First-principles data

PET-OMat-S (machine-learned potential) run on SnZnSe₂ (R3̄m) finished: Hill-averaged shear modulus GH = 16.07 GPa, VRH Young's modulus = 43.97 GPa, elastic stiffness constant C11 = 75.30 GPa, elastic stiffness constant C12 = 48.02 GPa, elastic stiffness constant C13 = 42.35 GPa, elastic stiffness constant C33 = 85.06 GPa
r²SCAN run on Ag3VO4 (C2/c) finished: cell volume per atom = 14.4 A^3/atom [experiment: volume 14.58 Å³/atom (100 K, diffraction)]
rev-vdW-DF2 run on ordered Sn₀.₅Ge₀.₅O (Cm) finished: unit-cell parameter a = 4.949 Å, b-axis length = 4.592 Å, c-axis lattice parameter = 11.66 Å, density ρ = 5.599 g/cm3, mean nearest-neighbour distance = 2.055 Å, cell angle beta (conventional cell) = 91.50 deg
CHGNet 0.3.0+D3(BJ) (machine-learned potential) run on ideal β-cristobalite germanium dioxide finished: cell volume per atom = 21.0 A^3/atom [experiment: GeO2 (P42/mnm): volume 9.20 Å³/atom (diffraction)]